r2SCAN meta-GGA predicts that Au2AgIn2Sn in P-4m2 has a lattice constant a of 4.642 Å and a lattice constant c of 6.441 Å.
SevenNet-l3i5 (machine-learned potential) predicts that vanadium incorporated on the Hf sublattice in ScHfN2 in No. 123 (1 out of 8) has a substitution energy of 1.8 eV.
HSE06 hybrid DFT gives CrPdAgAu in No. 47 a density of states within about 0.4 eV of the Fermi level of 0.298 states/eV per atom, a spin polarisation near the Fermi level of 43.93 %, a shear modulus (Hill average) of 42.34 GPa, a Young's modulus (Hill average) of 113.5 GPa, a largest spin moment on one atom of 4.096 μB and an energy of mixing from CrPdAu2 and CrPdAg2 in the P4/mmm structure of -16.05 meV/atom.
HSE06 hybrid DFT gives KMnF3 in No. 140 (remark: not the ground state) a magnetic moment of 1.0 μB/atom.
r2SCAN meta-GGA gives the (10-10) surface of La6IrSn2 in P-62m (14.7 Å film) a work function of 2.5 eV.
DFT (PBEsol) predicts that a (100)-oriented Au2Ag surface in No. 63 (8.2-Å-thick slab) has a surface energy of 1.2 J/m2.
DFT-LDA gives Ge substituting for Ag in alpha-AgGaO2 in R-3m (1 in 7) a theoretical widest gap near the Fermi level of 1.188 eV and a theoretical gap between filled and empty levels of 0.000 eV. Experimentally, undoped AgGaO2 (R-3m) has an optical gap of 2.4 eV (powder, optical onset).
HISS+SOC predicts that the (010) surface of Pb4SnS4Se in Imm2 (8.9 Å film) has a theoretical band gap of 1.1 eV.
r²SCAN+D3(BJ) gives CaZnIn in No. 62 a density of states within about 0.4 eV of the Fermi level of 0.374 states/eV per atom.
DFT (PBEsol) predicts that the Sc_Pd defect in pyrite-type PdN2 (1 out of 8) (remark: doubtful) has a substitution energy of -3.3 eV.
HSE06 hybrid DFT gives a neutral Ni vacancy (10-fold site) in Ni5GeAs in P4/mmm (28-atom cell) a density of states within about 0.4 eV of the Fermi level of 0.372 states/eV per atom.
AM05 predicts that CrMnPd6 in No. 123 has a density of states within about 0.4 eV of the Fermi level of 1.241 states/eV per atom, a spin polarisation near the Fermi level of 34.88 % and a largest spin moment on one atom of 3.884 μB.
HSE12 gives a (001)-oriented W2Mo8Cr surface in No. 12 (13.4-Å-thick slab) a theoretical band gap of 0.0 eV.
PET-MAD-S 1.6 (machine-learned potential) predicts that MgZnSc4Se8 in F-43m has a volume of 24 Å³/atom.
r²SCAN+D3(BJ)-ATM predicts that the V_Sr[0] defect (site 2 of 3) in Sr4Bi2O in No. 11 (supercell size: 28 atoms, reference: pure elements) (remark: doubtful: it includes the strain energy of another functional's geometry) has a formation energy of 3.8 eV.
HSE12s predicts that a (100)-oriented Cs2MoOCl5 surface in No. 107 (7.2-Å-thick slab) has a largest spin moment on one atom of 0.505 μB.